Relaxed structures from a DFT study of Ag on Ta's site in LiTaO3 (R3c)

They can include metastable forms and reference structures, such as a clean host or a free molecule. Learned potentials proposed many of the starting structures, and made any amorphous part.

A periodic cell (AgLi38O114Ta37, charge +2), relaxed in r2SCAN with forces of up to 0.14 eV/Å left:
190
Lattice="7.706 10.3812 4.6005 12.8434 -1.483 -4.6005 -5.1374 11.8642 -4.6005" pbc="T T T"
O 6.082 10.455 -7.733
O 8.523 11.826 -7.661
O 8.428 9.026 -7.594
Li 10.311 8.833 -7.002
Li 5.06 8.892 -7.002
Li 7.649 13.388 -6.855
Ag 7.631 10.518 -6.467
Ta 10.286 5.92 -6.19
Ta 2.602 10.38 -6.191
Ta 10.267 14.827 -6.19
O 6.941 12.05 -5.378
O 4.326 10.151 -5.276
O 12.194 3.037 -5.23
O 9.272 4.616 -5.219
O 6.816 5.712 -5.226
O 11.931 5.743 -5.22
O 4.646 7.544 -5.229
O 9.632 7.475 -5.206
O 1.611 9.07 -5.199
O 11.691 9.135 -5.247
O -0.906 10.182 -5.227
O 1.956 11.898 -5.22
O 12.189 11.954 -5.226
O 4.123 13.513 -5.205
O 9.287 13.487 -5.23
O 6.782 14.644 -5.242
O 11.92 14.641 -5.22
O 9.638 16.362 -5.216
O 11.85 17.958 -5.213
O 7.272 9.158 -5.006
O 8.43 9.902 -4.699
Li 10.274 2.993 -4.584
Li 2.555 7.385 -4.592
Li 12.875 7.419 -4.59
Li 0.044 11.848 -4.61
Li 5.139 11.863 -4.606
Li 7.709 16.306 -4.556
Li 12.851 16.331 -4.59
Li 7.789 7.235 -4.485
Li 10.383 12.058 -4.406
Ta 10.235 0.081 -3.95
Ta 7.708 4.418 -3.873
Ta 12.811 4.448 -3.857
Ta 0.013 8.899 -3.891
Ta 2.562 13.346 -3.871
Ta 7.7 13.334 -3.918
Ta -2.54 13.371 -3.933
Ta 12.861 13.388 -3.893
Ta 10.283 17.77 -3.873
Ta 15.416 17.824 -3.893
Ta 10.324 8.758 -3.812
Ta 5.047 8.933 -3.808
O 10.903 1.549 -2.953
O 3.215 6.022 -2.951
O 6.18 7.63 -2.958
O 10.836 10.44 -3.023
O 6.047 13.124 -2.956
O 8.332 14.874 -2.954
O 8.633 -0.199 -2.927
O 5.763 1.526 -2.933
O 3.564 3.13 -2.933
O 8.698 3.099 -2.921
O 13.829 3.137 -2.905
O 6.047 4.239 -2.92
O 11.167 4.251 -2.921
O 8.328 5.959 -2.916
O 13.495 5.968 -2.902
O 11.282 7.491 -2.892
O 1.016 7.582 -2.919
O -1.635 8.676 -2.929
O 3.474 8.748 -2.892
O 13.731 8.67 -2.942
O 0.59 10.446 -2.91
O 5.804 10.447 -2.933
O 16.038 10.431 -2.937
O -1.668 12.045 -2.882
O 3.545 12.018 -2.912
O 8.713 12.049 -2.941
O 13.836 12.031 -2.932
O 0.879 13.136 -2.94
O 11.208 13.146 -2.932
O 16.324 13.145 -2.932
O -1.925 14.894 -2.942
O 3.193 14.882 -2.916
O 13.516 14.918 -2.929
O 0.996 16.49 -2.908
O 6.136 16.461 -2.914
O 11.303 16.492 -2.892
O 16.421 16.522 -2.906
O 3.486 17.6 -2.905
O 8.631 17.583 -2.93
O 13.794 17.649 -2.904
O 10.913 19.325 -2.924
O 8.719 8.621 -2.771
Li 7.687 1.47 -2.254
Li -0.015 5.939 -2.272
Li 5.133 5.944 -2.278
Li 15.426 5.916 -2.27
Li 7.731 10.383 -2.294
Li 12.817 10.372 -2.296
Li 5.135 14.824 -2.283
Li 10.271 14.832 -2.272
Li 15.44 14.847 -2.265
Li -0.002 14.852 -2.276
Li 7.717 19.274 -2.269
Li 10.241 5.884 -2.199
Li 2.508 10.417 -2.212
Ta -0.015 2.991 -1.602
Ta 5.136 2.987 -1.595
Ta 10.254 2.966 -1.563
Ta 17.977 7.418 -1.583
Ta -0.031 11.906 -1.59
Ta 5.134 11.872 -1.585
Ta 10.269 11.863 -1.579
Ta 15.369 11.87 -1.611
Ta 2.574 16.334 -1.58
Ta 7.701 16.302 -1.591
Ta 12.886 16.315 -1.577
Ta 5.151 20.782 -1.589
Ta 2.536 7.377 -1.547
Ta 7.687 7.399 -1.534
Ta 12.897 7.39 -1.539
O 1.928 0.075 -0.658
O 19.513 10.574 -0.682
O 11.925 11.62 -0.665
O 17.049 11.68 -0.66
O 9.365 16.09 -0.651
O 1.656 20.552 -0.66
O 4.13 1.636 -0.619
O 6.768 2.743 -0.626
O 1.633 2.783 -0.626
O 4.468 4.486 -0.619
O 9.623 4.497 -0.617
O 1.565 6.073 -0.6
O 6.675 6.052 -0.63
O 11.853 6.089 -0.595
O 4.216 7.208 -0.642
O 9.339 7.179 -0.587
O 14.529 7.219 -0.608
O 1.918 8.94 -0.628
O 7.039 8.927 -0.593
O 12.203 8.928 -0.629
O 17.319 8.947 -0.631
O 9.259 10.547 -0.634
O 14.419 10.53 -0.623
O 4.109 10.56 -0.624
O 1.583 11.64 -0.616
O 6.775 11.658 -0.625
O 4.491 13.412 -0.639
O 9.651 13.4 -0.628
O 14.751 13.39 -0.625
O 1.569 15.003 -0.618
O 6.701 14.995 -0.623
O 11.864 15.038 -0.605
O 4.218 16.129 -0.621
O 1.935 17.866 -0.601
O 7.086 17.851 -0.631
O 4.154 19.473 -0.595
Li 7.693 4.437 0.043
Li 5.118 8.904 0.045
Li 10.267 8.895 0.031
Li 2.562 13.34 0.013
Li 7.702 13.349 0.018
Li 12.823 13.335 0.024
Li 5.154 17.818 0.028
Li 2.556 4.447 0.055
Li 15.43 8.894 0.051
Ta 5.122 5.93 0.722
Ta 10.28 5.935 0.742
Ta 2.557 10.373 0.725
Ta 7.697 10.387 0.722
Ta 12.859 10.368 0.713
Ta 5.12 14.839 0.706
Ta 10.273 14.847 0.717
O 3.471 5.724 1.673
O 5.759 7.466 1.666
O 10.924 7.461 1.692
O 3.559 9.054 1.677
O 8.714 9.071 1.676
O 13.87 9.059 1.693
O 6.049 10.181 1.675
O 11.203 10.168 1.66
O 8.345 11.929 1.663
O 6.141 13.529 1.656
O 8.628 14.652 1.668
O 5.77 16.371 1.684
Li 7.69 7.441 2.321
Li 5.138 11.876 2.283
Li 10.261 11.858 2.287
Li 7.683 10.411 4.53

A periodic cell (AgLi38O114Ta37, charge +4, atomic moments summing to 1.7 μB), relaxed in r2SCAN with forces of up to 0.12 eV/Å left:
190
Lattice="7.706 10.3812 4.6005 12.8434 -1.483 -4.6005 -5.1374 11.8642 -4.6005" pbc="T T T"
O 6.213 10.213 -7.726
O 8.641 11.645 -7.461
Li 5.004 8.778 -6.899
Li 7.678 13.265 -6.831
Li 10.477 8.876 -6.718
Ta 10.309 5.913 -6.157
Ta 2.596 10.332 -6.204
Ag 7.804 10.335 -6.24
Ta 10.225 14.785 -6.188
O 9.634 7.478 -5.274
O 4.296 10.129 -5.285
O 9.515 10.179 -5.318
O 6.869 12.16 -5.266
O 12.167 3.041 -5.224
O 9.273 4.616 -5.208
O 6.801 5.691 -5.22
O 11.932 5.725 -5.204
O 4.572 7.499 -5.238
O 1.597 9.058 -5.201
O 11.847 9.069 -5.221
O -0.924 10.164 -5.218
O 1.94 11.888 -5.24
O 12.191 11.921 -5.221
O 4.12 13.484 -5.23
O 9.259 13.497 -5.187
O 6.761 14.607 -5.194
O 11.903 14.604 -5.23
O 9.624 16.348 -5.223
O 11.819 17.958 -5.243
O 6.925 8.98 -5.115
O 14.379 19.111 -5.046
Li 12.677 16.281 -4.663
Li 10.267 3.042 -4.562
Li 2.558 7.388 -4.559
Li 12.834 7.408 -4.551
Li 5.089 11.827 -4.569
Li -0.022 11.852 -4.606
Li 10.247 11.856 -4.576
Li 7.698 16.314 -4.55
Li 7.794 7.284 -4.548
Ta 10.21 0.137 -4.051
Ta 15.346 17.451 -4.033
O 14.915 20.031 -4.048
Ta 7.695 4.422 -3.864
Ta 12.825 4.435 -3.851
Ta 0.012 8.9 -3.865
Ta 10.26 8.89 -3.878
Ta -2.599 13.335 -3.889
Ta 2.54 13.281 -3.937
Ta 12.812 13.383 -3.913
Ta 10.244 17.773 -3.901
Ta 5.071 8.897 -3.831
Ta 7.713 13.368 -3.818
O 8.573 8.705 -2.987
O 8.715 -0.26 -2.926
O 5.77 1.528 -2.915
O 10.929 1.493 -2.93
O 3.572 3.133 -2.916
O 8.71 3.096 -2.926
O 13.819 3.104 -2.901
O 6.056 4.24 -2.907
O 11.177 4.22 -2.911
O 3.201 5.994 -2.92
O 8.341 5.979 -2.925
O 13.456 5.977 -2.912
O 1.006 7.57 -2.91
O 6.11 7.579 -2.911
O 11.25 7.568 -2.923
O -1.648 8.68 -2.925
O 3.471 8.713 -2.895
O 13.731 8.698 -2.942
O 0.64 10.438 -2.918
O 5.789 10.441 -2.948
O 10.89 10.425 -2.925
O 16.047 10.416 -2.915
O -1.568 12.006 -2.941
O 3.57 12.004 -2.932
O 8.689 11.996 -2.931
O 13.82 12.017 -2.933
O 0.914 13.146 -2.933
O 11.196 13.145 -2.914
O 16.318 13.135 -2.92
O 3.249 14.829 -2.931
O -1.945 14.876 -2.927
O 8.365 14.914 -2.913
O 13.502 14.899 -2.941
O 16.405 16.409 -2.916
O 0.999 16.466 -2.939
O 6.141 16.474 -2.923
O 11.328 16.513 -2.935
O 3.47 17.571 -2.926
O 8.616 17.599 -2.924
O 10.896 19.321 -2.947
O 6.069 13.169 -2.844
O 13.884 17.679 -2.827
Li 7.708 1.451 -2.297
Li -0.012 5.943 -2.287
Li 5.119 5.925 -2.259
Li 10.273 5.913 -2.268
Li 15.318 5.862 -2.266
Li 2.538 10.38 -2.29
Li 7.69 10.377 -2.324
Li 12.791 10.366 -2.282
Li -0.034 14.845 -2.319
Li 5.196 14.831 -2.264
Li 10.281 14.859 -2.254
Li 7.691 19.277 -2.263
Li 15.427 14.784 -2.188
Ta 17.746 7.443 -1.743
Ta 2.604 16.168 -1.701
Ta 10.26 2.94 -1.575
Ta -0.005 3.035 -1.599
Ta 5.129 2.96 -1.568
Ta 7.696 7.394 -1.595
Ta 12.829 7.422 -1.576
Ta -0.042 11.898 -1.61
Ta 5.111 11.888 -1.586
Ta 10.285 11.876 -1.582
Ta 15.314 11.869 -1.643
Ta 7.712 16.327 -1.567
Ta 12.876 16.3 -1.582
Ta 5.156 20.765 -1.586
Ta 2.532 7.387 -1.546
O 1.946 0.081 -0.66
O 19.512 10.568 -0.673
O 4.127 1.65 -0.606
O 1.602 2.761 -0.58
O 6.784 2.752 -0.614
O 4.497 4.505 -0.61
O 9.617 4.48 -0.623
O 1.56 6.071 -0.591
O 6.695 6.119 -0.601
O 11.817 6.103 -0.613
O 4.202 7.212 -0.606
O 9.328 7.22 -0.609
O 14.481 7.204 -0.635
O 7.056 8.939 -0.622
O 12.196 8.949 -0.615
O 17.322 8.948 -0.649
O 1.903 8.954 -0.633
O 4.126 10.546 -0.608
O 9.274 10.537 -0.611
O 14.411 10.538 -0.613
O 1.641 11.695 -0.639
O 6.76 11.661 -0.599
O 11.914 11.65 -0.619
O 17.033 11.71 -0.624
O 4.468 13.401 -0.614
O 9.628 13.395 -0.616
O 14.759 13.389 -0.625
O 1.554 14.977 -0.637
O 6.676 15.018 -0.627
O 11.847 15.016 -0.616
O 4.186 16.138 -0.619
O 9.359 16.109 -0.619
O 1.794 17.762 -0.648
O 7.074 17.867 -0.625
O 4.061 19.566 -0.446
Li 5.126 8.902 -0.155
Li 7.678 4.457 -0.063
Li 2.572 4.423 0.045
Li 10.292 8.892 0.01
Li 2.561 13.382 0.008
Li 7.679 13.387 0.001
Li 15.395 8.878 0.055
Li 12.83 13.342 0.063
Li 5.209 17.789 0.063
Ta 7.707 10.392 0.646
Ta 2.482 10.456 0.642
Ta 5.097 5.928 0.732
Ta 10.273 5.902 0.708
Ta 12.85 10.378 0.722
Ta 5.119 14.847 0.717
Ta 10.286 14.837 0.719
O 3.468 9.031 1.647
O 3.473 5.719 1.692
O 10.853 7.444 1.723
O 5.777 7.462 1.738
O 13.869 9.068 1.687
O 6.087 10.149 1.732
O 11.195 10.146 1.685
O 6.142 13.531 1.655
O 8.625 14.624 1.676
O 5.777 16.373 1.674
Li 7.704 7.403 1.843
O 8.654 9.093 1.755
O 8.316 11.856 1.755
Li 5.157 11.887 2.159
Li 10.285 11.854 2.311
Li 7.778 10.546 3.442

A periodic cell (AgLi38O114Ta37, charge -3, atomic moments summing to 1 μB), relaxed in r2SCAN:
190
Lattice="7.706 10.3812 4.6005 12.8434 -1.483 -4.6005 -5.1374 11.8642 -4.6005" pbc="T T T"
Li 7.729 10.348 -8.961
O 8.537 8.834 -7.729
O 6.059 10.489 -7.599
O 8.638 11.751 -7.597
Li 5.248 8.906 -6.811
Li 10.212 8.981 -6.816
Li 7.674 13.242 -6.8
Ta 10.268 5.941 -6.184
Ta 2.585 10.382 -6.183
Ag 7.704 10.37 -6.168
Ta 10.264 14.819 -6.179
O 12.207 3.007 -5.225
O 9.271 4.606 -5.221
O 6.774 5.721 -5.224
O 11.921 5.713 -5.227
O 4.433 7.429 -5.196
O 9.636 7.442 -5.198
O 6.624 8.876 -5.153
O 11.908 9.021 -5.197
O 1.564 9.073 -5.223
O -0.93 10.176 -5.224
O 4.201 10.178 -5.197
O 9.543 10.173 -5.168
O 1.93 11.921 -5.227
O 12.207 11.899 -5.224
O 4.138 13.538 -5.222
O 9.276 13.53 -5.195
O 11.925 14.62 -5.226
O 6.789 14.777 -5.176
O 9.649 16.372 -5.226
O 11.847 17.966 -5.224
O 6.869 12.207 -5.15
Li 7.717 7.409 -4.592
Li -0.001 11.86 -4.558
Li 5.105 11.868 -4.593
Li 10.255 11.868 -4.593
Li 12.841 16.317 -4.558
Li 10.281 2.966 -4.549
Li 2.562 7.439 -4.538
Li 12.837 7.395 -4.543
Li 7.743 16.346 -4.527
Ta 10.293 -0.015 -3.857
Ta 7.71 4.449 -3.878
Ta 12.867 4.448 -3.891
Ta -0.017 8.878 -3.891
Ta 5.212 8.899 -3.904
Ta 10.245 8.958 -3.905
Ta -2.586 13.346 -3.865
Ta 7.645 13.306 -3.903
Ta 12.842 13.344 -3.884
Ta 2.57 13.351 -3.887
Ta 10.269 17.825 -3.887
Ta 15.443 17.783 -3.886
O 8.611 -0.187 -2.925
O 5.801 1.538 -2.925
O 10.917 1.548 -2.917
O 3.58 3.121 -2.93
O 8.707 3.141 -2.92
O 13.847 3.117 -2.918
O 6.056 4.251 -2.927
O 11.198 4.251 -2.94
O 3.214 5.959 -2.901
O 8.346 5.988 -2.923
O 13.508 5.972 -2.922
O 0.991 7.568 -2.921
O 11.314 7.562 -2.922
O -1.65 8.69 -2.914
O 3.467 8.67 -2.918
O 8.623 8.693 -2.904
O 13.787 8.702 -2.907
O 0.649 10.428 -2.935
O 5.787 10.445 -2.908
O 10.959 10.413 -2.852
O 16.059 10.438 -2.924
O -1.548 12.03 -2.918
O 3.584 12.032 -2.927
O 8.709 12.024 -2.911
O 13.845 12.021 -2.926
O 0.935 13.143 -2.922
O 11.194 13.139 -2.924
O 16.324 13.156 -2.914
O -1.902 14.893 -2.928
O 3.225 14.878 -2.933
O 13.482 14.868 -2.925
O 8.354 14.954 -2.914
O 0.996 16.449 -2.93
O 16.425 16.411 -2.939
O 6.121 16.506 -2.89
O 11.277 16.482 -2.934
O 3.481 17.58 -2.939
O 8.631 17.627 -2.919
O 13.774 17.58 -2.911
O 10.935 19.341 -2.921
O 6.101 7.553 -2.84
O 6.06 13.222 -2.786
Li 7.724 1.498 -2.263
Li 0.009 5.927 -2.257
Li 10.28 5.949 -2.284
Li 15.418 5.937 -2.255
Li 2.583 10.372 -2.285
Li 7.708 10.388 -2.289
Li -0.003 14.815 -2.263
Li 10.263 14.836 -2.285
Li 15.398 14.83 -2.257
Li 7.7 19.286 -2.258
Li 5.129 5.919 -2.243
Li 12.86 10.382 -2.245
Li 5.127 14.867 -2.228
Ta 0.015 2.957 -1.572
Ta 5.138 2.961 -1.58
Ta 10.318 2.986 -1.565
Ta 2.593 7.448 -1.604
Ta 7.696 7.416 -1.58
Ta 12.811 7.423 -1.606
Ta 17.989 7.429 -1.571
Ta -0.001 11.835 -1.577
Ta 5.146 11.886 -1.579
Ta 10.271 11.861 -1.589
Ta 15.422 11.868 -1.572
Ta 2.563 16.307 -1.585
Ta 7.728 16.28 -1.602
Ta 12.833 16.34 -1.581
Ta 5.122 20.745 -1.574
O 1.683 2.774 -0.656
O 17.318 8.967 -0.653
O 1.895 17.816 -0.665
O 4.14 19.355 -0.72
O 1.943 0.047 -0.637
O 4.159 1.637 -0.64
O 6.792 2.771 -0.624
O 4.497 4.503 -0.63
O 9.616 4.525 -0.641
O 1.565 6.097 -0.629
O 6.718 6.083 -0.598
O 11.848 6.091 -0.613
O 4.216 7.204 -0.608
O 9.354 7.223 -0.62
O 14.494 7.209 -0.631
O 1.917 8.948 -0.611
O 7.059 8.948 -0.609
O 12.209 8.953 -0.616
O 4.139 10.543 -0.618
O 9.271 10.543 -0.613
O 14.405 10.545 -0.626
O 19.548 10.552 -0.623
O 1.667 11.662 -0.631
O 6.785 11.66 -0.604
O 11.92 11.677 -0.603
O 17.059 11.677 -0.635
O 4.468 13.384 -0.581
O 9.626 13.399 -0.622
O 14.758 13.399 -0.62
O 1.568 14.974 -0.626
O 6.702 15.005 -0.599
O 11.835 14.981 -0.634
O 4.217 16.092 -0.629
O 9.362 16.126 -0.602
O 7.072 17.858 -0.629
O 1.645 20.533 -0.64
Li 7.716 4.449 0.035
Li 2.58 4.458 0.03
Li 5.134 8.898 0.039
Li 10.281 8.9 0.037
Li 15.405 8.908 0.026
Li 2.56 13.343 0.049
Li 7.708 13.353 0.039
Li 12.842 13.358 0.036
Li 5.145 17.767 0.011
Ta 5.139 5.93 0.727
Ta 10.273 5.939 0.714
Ta 2.579 10.384 0.715
Ta 7.706 10.383 0.723
Ta 12.839 10.387 0.726
Ta 5.137 14.827 0.734
Ta 10.28 14.831 0.714
O 10.929 7.482 1.649
O 3.492 5.733 1.68
O 5.785 7.464 1.672
O 3.581 9.054 1.667
O 8.706 9.056 1.674
O 13.844 9.062 1.68
O 6.058 10.184 1.68
O 11.194 10.175 1.673
O 8.36 11.911 1.68
O 6.142 13.501 1.68
O 8.624 14.619 1.667
O 5.796 16.351 1.684
Li 7.706 7.399 2.34
Li 5.134 11.87 2.357
Li 10.286 11.86 2.35

A periodic cell (AgLi38O114Ta37, charge -1, atomic moments summing to 0.9 μB), relaxed in r2SCAN with forces of up to 0.14 eV/Å left:
190
Lattice="7.706 10.3812 4.6005 12.8434 -1.483 -4.6005 -5.1374 11.8642 -4.6005" pbc="T T T"
Li 7.722 10.345 -9.056
O 8.468 8.88 -7.642
O 6.119 10.503 -7.532
O 8.618 11.696 -7.526
Li 5.206 8.896 -6.824
Li 10.241 8.937 -6.837
Li 7.684 13.297 -6.799
Ta 10.274 5.935 -6.178
Ta 2.578 10.38 -6.178
Ag 7.705 10.383 -6.242
Ta 10.267 14.83 -6.171
O 12.204 3.014 -5.22
O 9.276 4.607 -5.216
O 6.787 5.724 -5.224
O 11.925 5.723 -5.221
O 4.503 7.465 -5.215
O 9.627 7.452 -5.21
O 6.697 8.997 -5.205
O 1.57 9.066 -5.217
O 11.844 9.062 -5.215
O -0.921 10.177 -5.221
O 4.211 10.188 -5.205
O 9.411 10.191 -5.209
O 1.927 11.919 -5.224
O 12.2 11.912 -5.224
O 6.954 12.078 -5.188
O 4.135 13.522 -5.22
O 9.279 13.526 -5.195
O 11.925 14.626 -5.222
O 6.78 14.687 -5.197
O 9.639 16.373 -5.221
O 11.844 17.961 -5.218
Li 10.278 2.967 -4.559
Li 2.582 7.426 -4.558
Li 7.717 7.425 -4.608
Li 12.837 7.418 -4.561
Li 0.002 11.864 -4.564
Li 5.13 11.868 -4.592
Li 10.251 11.872 -4.598
Li 12.844 16.315 -4.564
Li 7.72 16.329 -4.546
Ta 10.288 0.004 -3.863
Ta 12.85 4.448 -3.877
Ta 7.71 4.453 -3.875
Ta -0.008 8.892 -3.88
Ta 5.181 8.925 -3.895
Ta 10.237 8.925 -3.898
Ta -2.571 13.341 -3.868
Ta 2.571 13.348 -3.879
Ta 7.677 13.316 -3.887
Ta 12.839 13.347 -3.88
Ta 10.275 17.809 -3.875
Ta 15.429 17.778 -3.882
O 8.628 -0.198 -2.918
O 5.784 1.534 -2.918
O 10.921 1.536 -2.917
O 3.572 3.126 -2.918
O 8.71 3.131 -2.919
O 13.841 3.122 -2.909
O 6.059 4.247 -2.919
O 11.193 4.25 -2.926
O 3.219 5.98 -2.917
O 8.352 5.985 -2.919
O 13.49 5.984 -2.922
O 1.008 7.58 -2.919
O 6.139 7.577 -2.909
O 11.276 7.592 -2.925
O -1.649 8.696 -2.913
O 3.508 8.692 -2.923
O 8.625 8.7 -2.902
O 13.767 8.698 -2.92
O 0.645 10.433 -2.922
O 5.791 10.444 -2.909
O 10.921 10.437 -2.915
O 16.059 10.431 -2.914
O -1.563 12.03 -2.919
O 3.573 12.03 -2.916
O 8.7 12.033 -2.902
O 13.847 12.027 -2.917
O 0.921 13.144 -2.923
O 11.195 13.147 -2.919
O 16.335 13.145 -2.909
O 6.051 13.184 -2.858
O -1.923 14.884 -2.919
O 3.217 14.88 -2.926
O 8.346 14.911 -2.919
O 13.489 14.878 -2.924
O 16.422 16.436 -2.929
O 1 16.466 -2.924
O 6.133 16.491 -2.906
O 11.28 16.481 -2.918
O 3.489 17.588 -2.928
O 8.631 17.608 -2.917
O 13.781 17.585 -2.919
O 10.937 19.335 -2.915
Li 7.71 1.489 -2.262
Li 0.008 5.934 -2.26
Li 5.14 5.935 -2.262
Li 10.277 5.947 -2.272
Li 15.412 5.935 -2.259
Li 2.577 10.377 -2.27
Li 7.707 10.388 -2.271
Li 12.842 10.384 -2.263
Li -0.003 14.828 -2.263
Li 10.266 14.836 -2.272
Li 15.408 14.824 -2.258
Li 7.706 19.284 -2.259
Li 5.132 14.849 -2.246
Ta 0 2.959 -1.571
Ta 5.137 2.968 -1.577
Ta 10.288 2.982 -1.566
Ta 2.582 7.429 -1.588
Ta 7.702 7.415 -1.578
Ta 12.83 7.421 -1.59
Ta 17.994 7.415 -1.569
Ta 0.004 11.859 -1.574
Ta 5.139 11.879 -1.573
Ta 10.277 11.868 -1.582
Ta 15.415 11.864 -1.573
Ta 2.569 16.308 -1.58
Ta 7.717 16.296 -1.591
Ta 12.845 16.319 -1.579
Ta 5.132 20.756 -1.575
O 4.144 19.402 -0.659
O 1.932 0.048 -0.623
O 4.137 1.646 -0.615
O 1.648 2.759 -0.61
O 6.785 2.765 -0.619
O 4.492 4.502 -0.623
O 9.621 4.513 -0.628
O 1.572 6.1 -0.618
O 6.705 6.092 -0.616
O 11.841 6.096 -0.622
O 4.221 7.212 -0.617
O 9.353 7.216 -0.618
O 14.489 7.215 -0.62
O 7.062 8.949 -0.614
O 17.347 8.947 -0.608
O 1.925 8.953 -0.621
O 12.2 8.955 -0.622
O 4.135 10.546 -0.614
O 9.274 10.548 -0.615
O 14.412 10.543 -0.617
O 19.548 10.542 -0.614
O 1.652 11.665 -0.619
O 6.784 11.662 -0.608
O 11.925 11.664 -0.616
O 17.063 11.658 -0.612
O 4.483 13.395 -0.599
O 9.634 13.401 -0.619
O 14.769 13.396 -0.616
O 1.567 14.983 -0.619
O 6.706 14.997 -0.605
O 11.845 14.992 -0.62
O 4.218 16.1 -0.62
O 9.361 16.116 -0.613
O 1.913 17.831 -0.643
O 7.072 17.851 -0.621
O 1.654 20.54 -0.628
Li 2.57 4.451 0.041
Li 7.706 4.451 0.037
Li 5.138 8.901 0.04
Li 10.276 8.903 0.035
Li 15.417 8.903 0.038
Li 2.567 13.349 0.049
Li 7.71 13.35 0.041
Li 12.846 13.351 0.039
Li 5.149 17.782 0.031
Ta 5.136 5.932 0.725
Ta 10.276 5.938 0.721
Ta 2.573 10.38 0.723
Ta 7.706 10.383 0.724
Ta 12.841 10.382 0.725
Ta 5.139 14.831 0.728
Ta 10.275 14.834 0.72
O 3.488 5.729 1.679
O 5.783 7.466 1.678
O 10.927 7.477 1.667
O 3.575 9.059 1.685
O 8.708 9.059 1.68
O 13.85 9.061 1.682
O 6.058 10.179 1.684
O 11.196 10.178 1.68
O 8.355 11.914 1.684
O 6.141 13.505 1.688
O 8.63 14.623 1.685
O 5.792 16.36 1.684
Li 7.706 7.408 2.332
Li 5.137 11.864 2.348
Li 10.277 11.863 2.343
